w-BN (space group P63mc), (11-20) surface, 5.1 Å film / GGA-PBE / computed smallest direct gap: 3.918 eV [observed: BN (hexagonal (layered), P63/mmc): smallest direct gap 6.42 eV (film, 300 K, photocurrent excitation spectroscopy)]
α-GeTe (space group R3m) / HSE / computed smallest direct gap: 1.047 eV
anatase-type SnO2 (space group I41/amd), (110) surface, 4.3 Å film / HSE06@PBE / computed smallest direct gap: 2.913 eV [observed: bulk SnO2 (rutile, P42/mnm): band gap 3.7 eV]
orthorhombic HgZn2SeTe2 (space group Imm2), (100) surface plane, 4.3-Å-thick slab / HSE06@PBE / computed smallest direct gap: 2.388 eV